formula & symmetry & case & method & remark & result & experimental value \\
\hline
orthorhombic InGaSTe & Pmn21 & -1.5% strain applied along the [100] axis & revPBE+D3(BJ) & - & mh* (harmonic average over directions) 0.379 m0 & - \\
tetragonal Nb4N5 & I4/m & - & GGA-PBE & - & cell length a 6.893 angstrom; c 4.291 angstrom; mass per unit volume 7.196 g/cm^3; mean distance to the closest neighbouring atom 2.116 angstrom; shortest N–X distance (X in the first shell) 2.087 angstrom; maximum distance from N to its first-shell neighbors 2.222 angstrom & a = 6.873, c = 4.298 Å (diffraction) \\
trigonal SnGe2C & P3m1 & - & rev-vdW-DF2 & - & volume 19 Å^3/atom & - \\
orthorhombic Ga3PAs2 & Imm2 & -1.5% strain applied along the [001] axis & GGA-PBE & - & calculated band gap 0.6 eV & - \\
YCrGe3 & P63/mmc & - & GGA-PBEsol & - & mass per unit volume 6.838 g/cm^3; mean distance to the closest neighbouring atom 2.555 angstrom; cell length a 6.005 angstrom; c 5.580 angstrom; avg. NN distance at the Y site (12 neighbors) 3.083 angstrom & - \\
hexagonal Cu2SnBi & P-6m2 & - & GGA-PBE & - & electronic DOS in a window of about ±0.2 eV centered on the Fermi energy 0.395 states/eV per atom & - \\
orthorhombic Ti4CN3 & Pmmm & - & PET-MAD-S 1.6 (machine-learned potential) & - & lowest ω_opt(Γ) (< 0 if imaginary) 187.3 cm-1 & - \\
tetragonal tungsten triselenide & P4/mbm & -1.5% (001) biaxial strain & GFN1-xTB (tight binding) & doubtful: it relaxed to a cell whose proportions differ from the given one's by over 8% & volume 32 Å^3/atom & - \\
rhombohedral Li8WO6 & R-3 & +3% (0001) biaxial strain & GGA-PBEsol & - & cell length a 5.531 angstrom; c 14.96 angstrom; mass per unit volume 4.216 g/cm^3; mean distance to the closest neighbouring atom 1.957 angstrom; shortest Li–X distance (X in the first shell) 1.914 angstrom; maximum distance from Li to its first-shell neighbors 2.556 angstrom & - \\
tetragonal LaYAl2O6 & I-42m & - & PBE0@PBE & - & calculated band gap 6.1 eV & - \\
rhombohedral Mn2P2S3Se3 & R3 & +1% (0001) biaxial strain & r²SCAN+rVV10 & - & volume 22 Å^3/atom & - \\
Ta2CrC3 & Immm & +1% biaxial strain in the (001) plane & GGA-PBEsol & - & electronic DOS in a window of about ±0.2 eV centered on the Fermi energy 0.371 states/eV per atom; electron spin polarization in an energy window around EF 16.95 %; maximum local spin moment 2.057 μ_B; E_strain 3.891 meV atom⁻¹; direction-averaged in-plane stress σip (positive for tension) 6.085 GPa & - \\
rutile-type zirconium(IV) oxide & P42/mnm & -2.4% (100) biaxial strain & HSE06@PBE & - & calculated min. direct gap 5.590 eV & unstrained ZrO2 (monoclinic, P21/c): smallest direct gap = 5.3 eV (electron energy loss spectroscopy) \\
trigonal Mg2Cd4S3Se3 & P3m1 & under 8 GPa & r²SCAN & - & volume 23 Å^3/atom & - \\
Sb2Se2Te & - & freestanding sheet & r²SCAN+D4 & - & calculated band gap 1.0 eV & - \\
tetragonal MgLuIn3Tl3 & P-4m2 & - & GGA-PBE & - & volume 26 Å^3/atom & - \\
InS & R3m & - & MACE-MPA-0+D3(BJ) (machine-learned potential) & - & volume 27 Å^3/atom & InS (Pnnm): volume = 23.29 Å³/atom (diffraction) \\
orthorhombic WMo3S8 & Imm2 & -1% (010) biaxial strain & GFN1-xTB (tight binding) & doubtful & electron effective mass 0.94 m0 & - \\
rutile titanium(IV) oxide & P42/mnm & - & optB86b-vdW & - & calculated min. direct gap 1.785 eV & smallest direct gap = 3.2 eV (rutile) \\
rhombohedral IrCo3Si4 & R3 & - & GGA-PBE & - & cell length a 6.403 angstrom; c 7.861 angstrom; mass per unit volume 8.590 g/cm^3; mean distance to the closest neighbouring atom 2.345 angstrom; shortest Co–X distance (X in the first shell) 2.319 angstrom; maximum distance from Co to its first-shell neighbors 2.815 angstrom & - \\
monoclinic PbGeSe3 & Cm & - & PBE0 & - & calculated min. direct gap 0.797 eV & - \\
tetragonal plumbous bromide & P42/mnm & +0.5% (001) biaxial strain & GGA-PBEsol & - & calculated band gap 2.3 eV & unstrained PbBr2 (Pnma): optical gap = 3.93 eV (8 K, two-photon excitation spectroscopy) \\
trigonal TiHf2CN2 & P-3m1 & - & PET-OMat-S (machine-learned potential) & - & polycrystalline shear modulus in the Voigt-Reuss-Hill approximation 163.7 GPa; Young's modulus (Voigt–Reuss–Hill average) 401.8 GPa; elastic modulus C11 458.6 GPa; elastic modulus C12 137.1 GPa; elastic modulus C13 142.2 GPa; elastic modulus C33 449.0 GPa & - \\
trigonal Mg6S5Se & P3m1 & -2% (10-10) biaxial strain & PBE0@PBE & - & calculated band gap 4.5 eV & - \\